First-principles data

* TiTaRuCu [P4mm]: PET-OMat-S (machine-learned potential) volume 15.0 Å³ per atom
* KRbH2 [P4/mmm]: PET-OMat-S (machine-learned potential) elastic constant C44 1.95 GPa, Poisson's ratio (Hill average) 0.267, longitudinal speed of sound in a polycrystal 3.211 km/s, transverse speed of sound in a polycrystal 1.812 km/s, elastic Debye temperature 214.5 K
* PtPdAu6 [P4/mmm]: MACE-MPA-0 (machine-learned potential) bulk modulus 149 GPa
* L12 ZrIr3: GGA-PBE density of states within about 0.2 eV of the Fermi level 0.710 states/eV per atom, mean Fermi velocity 4.979 10⁵ m/s, shear modulus (Hill average) 152.2 GPa, Young's modulus (Hill average) 384.8 GPa, elastic constant C11 406.8 GPa, elastic constant C12 203.6 GPa
* SbInSe2Te, two-dimensional structure, under an in-plane biaxial strain of +2%: PBE+D3 (remark: without LO-TO splitting) highest zone-center phonon frequency 181 cm⁻¹
* antimony tritelluride [R-3m], (0001) biaxial strain, ε = +2%: r²SCAN+D3(BJ) calculated smallest direct gap 0.145 eV
* Cu2InGaO4 [C2/m], ε_[001] = +2%, uniaxial: GGA-PBEsol mean electron effective mass 0.46 electron masses
* ZrTiSiGe [Pmm2]: GGA-PBEsol longest distance from Ge to its first shell of neighbours 2.990 Å
* TiCoSi [P-62m], ε_[1-100] = -3%, uniaxial: GGA-PBEsol density of states within about 0.2 eV of the Fermi level 0.687 states/eV per atom
* zinc blende gallium(III) phosphide, (110) biaxial strain, ε = +2%: GFN1-xTB (tight binding) lowest optical phonon at the zone centre (negative if imaginary) 276.4 cm⁻¹
* aragonite calcium carbonate [Pnma]: GGA-PBEsol volume 11.1 Å³ per atom [expt.: volume 11.36 Å³/atom (diffraction)]
* sphalerite (zinc(II) sulfide): RPBE (remark: doubtful: it includes the strain energy of another functional's geometry) energy relative to the P63mc (form 1) structure -1.06 meV/atom
* Fe2RhNi [P4/mmm], ε_[001] = -1.5%, uniaxial: GGA-PBE volume 12.5 Å³ per atom
* SnSiO4 [Pmn21]: GGA-PBEsol longest distance from Sn to its first shell of neighbours 2.084 Å
* alpha-aluminium arsenate: LAK (remark: doubtful: it includes the strain energy of another functional's geometry) formation energy -2.26 eV per atom [expt.: formation enthalpy -1431.1 kJ/mol (298.15 K)]
* CuAu-ordered GaAlN2, (001) biaxial strain, ε = -2%: vdW-DF energy relative to the unstrained cell 7.723 meV/atom, mean in-plane stress, positive in tension -5.537 GPa